First-principles data

| compound | space group | expt. | method | result |
|---|---|---|---|---|
| cubic Mg2Si | Fm-3m | volume = 21.34 Å³/atom (diffraction) | LAK | volume 21.0 Å³/atom |
| K2Hg3Ge2S8 | C2 | band gap = 2.7 eV | r2SCAN+rVV10 | calculated energy band gap 1.85 eV |